DFT results

rMS-RPBEl predicts that hexagonal HfTiP [P-62m] (-1% [11-20] uniaxial strain) has a density of states within about 0.2 eV of the Fermi level of 0.832 states/eV per atom, an energy relative to the unstrained cell of 1.232 meV/atom and a uniaxial stress, positive in tension of -2.480 GPa.

DFT (r2SCAN) gives tetragonal Ti<sub>3</sub>AuIn<sub>2</sub> [P4/mmm] (biaxially strained by -1.5% in the (001) plane) a density of states within about 0.2 eV of the Fermi level of 0.878 states/eV per atom and a mean in-plane stress, positive in tension of -2.353 GPa.

DFT (r2SCAN) gives rutile WO<sub>2</sub> [P4<sub>2</sub>/mnm] (at 3 gigapascals) a density of states within about 0.2 eV of the Fermi level of 0.290 states/eV per atom.

MS-B86bl gives orthorhombic Ti<sub>3</sub>Sn [Pmmn] (+2% [001] uniaxial strain) a density of states within about 0.2 eV of the Fermi level of 1.080 states/eV per atom.

DFT (r2SCAN) predicts that La5CSe4 [I4] has a density of states within about 0.2 eV of the Fermi level of 0.492 states/eV per atom, a shear modulus (Hill average) of 38.86 GPa, a Young's modulus (Hill average) of 98.63 GPa, an elastic constant C11 of 149.4 GPa, an elastic constant C12 of 43.97 GPa and an elastic constant C13 of 26.65 GPa.

DFT (PBEsol) gives tetragonal Zr<sub>5</sub>Te<sub>4</sub> [I4/m] (+2% [100] uniaxial strain) a density of states within about 0.2 eV of the Fermi level of 0.615 states/eV per atom, an energy relative to the unstrained cell of 2.377 meV/atom and a uniaxial stress, positive in tension of 1.527 GPa.

BLYP predicts that tetragonal Ag<sub>2</sub>CoSiTe<sub>4</sub> [I-42m] has a density of states within about 0.2 eV of the Fermi level of 0.542 states/eV per atom, a spin polarisation near the Fermi level of -54.18 % and a largest spin moment on one atom of 2.092 μB.

mBEEF predicts that CaRhFeAsP [Imm2] (+1.5% shear strain between [010] and [001]) has a density of states within about 0.2 eV of the Fermi level of 0.378 states/eV per atom, an energy relative to the unstrained cell of 0.388 meV/atom and a shear stress of 0.514 GPa.

HSEsol gives Mo2Co [I4/mcm] (-1.5% uniaxial strain along [110]) a density of states within about 0.2 eV of the Fermi level of 0.744 states/eV per atom.

hybrid DFT (HSE06) predicts that monoclinic Zr<sub>2</sub>Nb<sub>2</sub>Si<sub>3</sub> [C2/m] has a density of states within about 0.2 eV of the Fermi level of 0.282 states/eV per atom.

MS2 predicts that orthorhombic CoPd [Pmma] (biaxially strained by -1.5% in the (001) plane) has a density of states within about 0.2 eV of the Fermi level of 0.617 states/eV per atom, a mean Fermi velocity of 4.178 10⁵ m/s, a spin polarisation near the Fermi level of -56.30 % and a largest spin moment on one atom of 2.015 μB. In experiments on unstrained Co0.5Pd0.5 (alloy, Fm-3m), the ordered moment is 1.97 μB (for Co, magnetic diffuse neutron scattering).

DFT (r2SCAN) gives a free-standing 2D crystal of CuCl<sub>2</sub> (+2.4% in-plane uniaxial strain perpendicular to the shortest lattice vector) (remark: doubtful: the run may have ended in a false, metastable or unconverged electronic or spin state) a density of states within about 0.2 eV of the Fermi level of 1.090 states/eV per atom.